DFT-r2SCAN gives Au<sub>3</sub>Zr<sub>3</sub>Mg<sub>2</sub> [P6<sub>3</sub>/mcm] an average volume per atom of 19.8 Å^3/atom. r²SCAN+rVV10 gives In<sub>2</sub>Li<sub>2</sub>TeS<sub>3</sub> [C2] an average volume per atom of 24.7 Å^3/atom. DFT-r2SCAN predicts that AlCoNi<sub>2</sub> [F-43m] has an average volume per atom of 11.3 Å^3/atom. r²SCAN+U predicts that CrAlO<sub>4</sub> [Cmmm] has an average volume per atom of 9.1 Å^3/atom. r²SCAN+rVV10 predicts that Rb3K3PbI8 [R-3m] has an average volume per atom of 47.9 Å^3/atom. r²SCAN+rVV10 predicts that Pt<sub>3</sub>NiTe<sub>8</sub> [C2/m] has an average volume per atom of 24.4 Å^3/atom. DFT-r2SCAN gives PtCoSc<sub>3</sub> [P-1] an average volume per atom of 18.4 Å^3/atom. DFT-r2SCAN gives Ba3Hf2O5S2 [I4/mmm] an average volume per atom of 18.3 Å^3/atom. DFT-r2SCAN gives Au<sub>10</sub>AgBa [Pmmm] an average volume per atom of 21.0 Å^3/atom. DFT-r2SCAN predicts that Al<sub>3</sub>PdIrNiZr<sub>3</sub> [P-6] has an average volume per atom of 17.0 Å^3/atom. DFT-r2SCAN predicts that Na<sub>2</sub>ZrSi<sub>4</sub>O<sub>11</sub>·2H<sub>2</sub>O [P2<sub>1</sub>/c] has an average volume per atom of 11.7 Å^3/atom. r²SCAN+rVV10 predicts that Ho<sub>2</sub>NdLi<sub>3</sub>Te<sub>6</sub> [C2/m] has an average volume per atom of 28.7 Å^3/atom. DFT-r2SCAN predicts that Pd<sub>2</sub>Mg<sub>4</sub>Y<sub>5</sub> [Pbam] has an average volume per atom of 25.2 Å^3/atom. DFT-r2SCAN gives ordered Mg<sub>1.5</sub>Zn<sub>3.5</sub>Ag [R-3m] an average volume per atom of 16.5 Å^3/atom. DFT-r2SCAN gives W<sub>6</sub>NbZr [P4/mmm] an average volume per atom of 16.6 Å^3/atom. DFT-r2SCAN gives Sn<sub>2</sub>AgCa [Cmcm] an average volume per atom of 25.1 Å^3/atom. DFT-r2SCAN gives Al<sub>2</sub>Li<sub>3</sub> [R-3m] an average volume per atom of 16.2 Å^3/atom. DFT-r2SCAN predicts that D023 zirconium trialuminide [I4/mmm] has an average volume per atom of 17.2 Å^3/atom. In experiments on ZrAl3 (I4/mmm), the volume is 17.26 Å³/atom (diffraction). DFT-r2SCAN predicts that La3Zn8Ga3 [C2/m] has an average volume per atom of 19.6 Å^3/atom. r²SCAN+U predicts that cubic perovskite NiAgF<sub>3</sub> [Pm-3m] has an average volume per atom of 12.3 Å^3/atom. r²SCAN+rVV10 predicts that Hg2AuInS4 [I-42m] has an average volume per atom of 24.7 Å^3/atom. DFT-r2SCAN gives MgP<sub>2</sub> [Cmce] an average volume per atom of 18.8 Å^3/atom. r²SCAN+rVV10 predicts that Bi<sub>2</sub>TbTl<sub>3</sub>S<sub>6</sub> [C2/m] has an average volume per atom of 26.5 Å^3/atom. r²SCAN+U gives UCrRbO<sub>6</sub> [P2<sub>1</sub>/c] an average volume per atom of 16.3 Å^3/atom. When it is measured, the volume is 16.04 Å³/atom (293 K, diffraction).